{"formula": "Pa2O5", "sg": "C2/c", "xc": "PBE", "V/N [A^3/atom]": 16.1}
{"formula": "Lu3Ga5O12", "sg": "Ia-3d", "experiment": "optical gap = 5.53 eV (295 K, absorption onset)", "xc": "r²SCAN", "computed VBM–CBM gap [eV]": 4.05}
{"formula": "2H-CdI2", "sg": "P-3m1, No. 164", "case": "(0001) surface", "xc": "r2SCAN+D4", "ionization energy [eV]": 6.63}
{"formula": "Ga2In2ZnO7", "sg": "P6_3mc, No. 186", "case": "(10-10) surface", "xc": "r²SCAN", "ionization energy [eV]": 5.75}
{"formula": "ZnTe grown at 1000 °C with anion share 0.4, incorporating 5% CdTe and 10^19.85 phosphorus atoms per cm³", "xc": "VASP (PBEsol)", "log10 of the hole concentration in cm⁻³": 19.85, "log₁₀(compensating charge density/cm⁻³)": 14.97, "supersaturation Δμ [eV]": -0.191}
{"formula": "RbIr2As2", "sg": "I4/mmm", "xc": "r²SCAN", "V/N [A^3/atom]": 22.8}
{"formula": "SrCN2", "sg": "I4/mcm, No. 140", "case": "compare: structure", "experiment": "SrCN2 (R-3m): volume = 17.12 Å³/atom (293 K, diffraction); SrCN2 (phase not stated): formation enthalpy = -72.5 kcal/mol, or -0.786 eV/atom (298 K)", "xc": "PBEsol", "GGA-PBEsol atomic volume [A^3/atom]": 13.61, "PBEsol formation enthalpy ΔH_f at 0 K [eV/atom]": -0.850}
{"formula": "Pd on Rh(100), at 363 K and 0.001 ML/s", "xc": "PBE barriers and bonds in kinetic Monte Carlo", "log10 island density (cm^-2)": 12.34, "bare seed fraction at 1 ML [%]": 17.1}
{"formula": "Zr3PtPb4O12", "sg": "R3c, No. 161", "xc": "r²SCAN", "D_calc [g/cc]": 8.88, "formation energy with respect to competing phases [meV/atom]": 52, "cohesive energy (E_coh) [eV/atom]": 5.64}
{"formula": "BaCuN", "sg": "C2/c", "xc": "r2SCAN+rVV10", "E_form [eV/atom]": -0.52}
{"formula": "LuLaGe", "sg": "P4/nmm, No. 129", "xc": "r2SCAN+rVV10", "remark": "the magnetic order is undecided", "magnetic moment per atom [μB per atom]": 0.50}
{"formula": "HfPSe", "sg": "Pnma, No. 62", "case": "(001) surface", "xc": "r²SCAN", "surface energy σ [J/m2]": 0.05}
{"formula": "P-doped CdTe (10^16.5 cm⁻³) grown at 700 °C with an anion share of 0.6", "xc": "VASP (PBEsol with hybrid band edges)", "log10 of the hole concentration in cm⁻³": 16.51, "log₁₀(compensating charge density/cm⁻³)": 14.23, "supersaturation Δμ [eV]": -0.305}
{"formula": "SnICl", "sg": "Pnma, No. 62", "xc": "r2SCAN+rVV10", "D_calc [g/cc]": 4.93, "formation energy with respect to competing phases [meV/atom]": -18, "cohesive energy (E_coh) [eV/atom]": 2.97}
{"formula": "NV⁻ in diamond with back Si+Si+Si at (+2, +2, +2)% strain", "xc": "VASP (PBE, k-mesh)", "zero-phonon line (ZPL) [eV]": 0.9838, "Huang-Rhys (HR) factor S": 1.49, "Stark dipole moment along z [D]": 3.08}
{"formula": "Mg-doped GaAs (10^18.3 cm⁻³) grown at 800 °C with an anion share of 0.94", "xc": "HSE (33% exact exchange) defect and phase energies in mass action", "log10 concentration at the solubility limit (at./cm³)": 18.55, "supersaturation Δμ [eV]": -0.106}
{"formula": "β-HgCu2I4", "experiment": "volume = 32.45 Å³/atom (diffraction)", "xc": "r2SCAN+rVV10", "V/N [A^3/atom]": 32.1}
{"formula": "ZrPbF6", "sg": "Cmme, No. 67", "xc": "HSE06", "computed direct band gap [eV]": 6.57}
{"formula": "NbHfSe", "sg": "P4/nmm, No. 129", "xc": "r2SCAN+rVV10", "E_form [eV/atom]": -0.90}
{"formula": "TlNa3I4", "sg": "I4/mmm, No. 139", "xc": "the study of doping limits (r2SCAN+rVV10, against HSE06's band edges)", "p-type dopability limit above the valence band edge [eV]": -1.26, "n-type dopability limit below the conduction-band minimum (CBM) [eV]": 1.57}
{"formula": "Zn2CaP2", "sg": "P-3m1, No. 164", "xc": "HSE06", "computed direct band gap [eV]": 1.95}
{"formula": "Al3Sc (AuCu3 prototype, scandium richness 0.2)", "xc": "Our DFT code (PBE, five facets)", "{100} facet fraction [%]": 18.5, "area fraction of the dominant facets [%]": 34.9, "average work function [eV]": 4.20, "average surface stress [N/m]": 1.57}
{"formula": "KVO4H2", "sg": "P2_12_12_1, No. 19", "xc": "r²SCAN", "V/N [A^3/atom]": 13.4}
{"formula": "TiFeBa2O6", "sg": "P4/mmm, No. 123", "xc": "r2SCAN+U", "E_form [eV/atom]": -2.77}
{"formula": "Ni2TbAs2", "sg": "Pnma, No. 62", "xc": "r²SCAN", "remark": "4f moments left out", "magnetic moment per atom [μB per atom]": 0.00}
{"formula": "SnPbBaF6", "sg": "P4/nmm, No. 129", "xc": "r2SCAN+rVV10", "computed direct band gap [eV]": 3.94}
{"formula": "lithium-doped SnSe with a dopant concentration of 10^20.1 cm⁻³, annealed at 275 °C after growth at 400 °C, an anion share of 1 and a hydrogen partial pressure of 10^−2.5 bar", "xc": "VASP (PBEsol with hybrid band edges)", "remark": "in holes, at the solubility limit", "log10 of the doping limit in cm⁻³": 19.45}
{"formula": "Ir overlayer on Re/Ru(0001) held at 100 Pa and 80 °C", "xc": "RPBE", "minimum energy change for swapping with a second-layer atom [eV]": 0.34, "activation barrier for the O + H reaction [eV]": 0.90}
{"formula": "Si: silicon with 1 P and 2 Sb added, and 4 Si removed, in charge state +2, structure cde054", "xc": "Our DFT code (PBEsol)", "relative energy (starting structure = 0) [eV]": -0.33}
{"formula": "BiCdO2Cl", "sg": "Cmcm", "xc": "r2SCAN+rVV10", "electron effective mass [m_0]": 0.51}
{"formula": "Li3InO3", "sg": "R-3", "xc": "r²SCAN", "magnetic moment per atom [μB per atom]": 0.00}
{"formula": "PtPbO2", "sg": "Imma, No. 74", "xc": "r2SCAN+rVV10", "V/N [A^3/atom]": 15.2}